Q: What does GFN1-xTB (tight binding) give for B3N2P (space group Cm) (-2.4% uniaxial strain parallel to [010])?
A: The calculated E_g^dir is 2.363 eV.

Task: estimate the PBE0 result for SiGe (space group P-6m2) (+0.8% biaxial strain in the (0001) plane).
Answer: calculated E_g^dir 1.684 eV

Q: What does PBE+D3(BJ) give for a sheet of In3GaTe4 (+1.5% biaxial strain in its plane)?
A: The calculated E_g^dir is 1.116 eV.

Q: What does PBEsol give for Ga2InSc2Y2N7 (space group Imm2) (+2% (010) biaxial strain)?
A: The calculated E_g^dir is 0.962 eV.

Task: estimate the HSE06@PBE result for Ga3Al4PAs6 (space group Cm) (-1% biaxial strain in the (100) plane).
Answer: calculated E_g^dir 2.006 eV

Q: What does HSE06@PBE give for Si2GeO6 (space group C222) (+3% equibiaxial strain in (001), other strain components zero)?
A: The calculated E_g^dir is 6.051 eV.

Q: What does HSE06 give for Al8Se7S (space group Cm) (on the lattice of Ga8Se7S)?
A: The calculated E_g^dir is 1.704 eV.

When Cd0.75Hg0.25Te (alloy, F-43m) is measured, the optical gap is 1.03 eV (film, electrodeposited, annealed at 300 C, optical absorption).
Task: estimate the HSE06@PBE result for ordered Cd0.75Hg0.25Te (space group P3m1).
Answer: calculated E_g^dir 0.860 eV

Q: What does HSE06@PBE give for ordered MoS0.5SeTe0.5 (space group P3m1) (+1% (0001) biaxial strain)?
A: The calculated E_g^dir is 1.897 eV.

Experimentally, unstrained WO3 (P21/c) has a smallest direct gap of 3.5 eV (direct optical gap, photoelectrochemical).
Task: estimate the LDA result for monoclinic WO3 (space group P21/c) (-1% (001) biaxial strain).
Answer: calculated E_g^dir 1.232 eV

Measurements on unstrained In0.75Ga0.25As (alloy, F-43m) find a band gap of 0.57 eV (12 K, band-to-band photoluminescence peak).
Q: What does HSE06 give for In3GaAs4 (space group R3m) (+1.6% biaxial strain in the (0001) plane)?
A: The calculated E_g^dir is 0.315 eV.

Q: What does r2SCAN give for ordered PbZr0.5Ti0.5O3 (space group P4/mmm) (using the Ba2ZrTiO6 cell parameters)?
A: The calculated E_g^dir is 2.046 eV.

When SrTiO3 (Pm-3m) is measured, the smallest direct gap is 3.74 eV (photoelectrolysis quantum efficiency).
Q: What does GW (G₀W₀@PBE) give for cubic SrTiO3 (space group Pm-3m) (started as Pmmm)?
A: The calculated E_g^dir is 3.664 eV.

Measurements on Ga0.5In0.5P (alloy, F-43m) find a band gap of 1.85 eV (direct).
Q: What does WC give for CuAu-ordered InGaP2 (space group P-4m2)?
A: The calculated E_g^dir is 0.861 eV.

In experiments on AlLi3N2 (Ia-3), the band gap is 4.4 eV (direct).
Task: estimate the HSE06@PBE result for AlLi3N2 (space group I41/amd).
Answer: calculated E_g^dir 1.444 eV

Experimentally, Mg0.25Zn0.75O (alloy, wurtzite, P63mc) has a band gap of 3.8 eV (film, 300 K, optical absorption).
Q: What does PW91 give for ordered Mg0.25Zn0.75O (space group Pm)?
A: The calculated E_g^dir is 1.357 eV.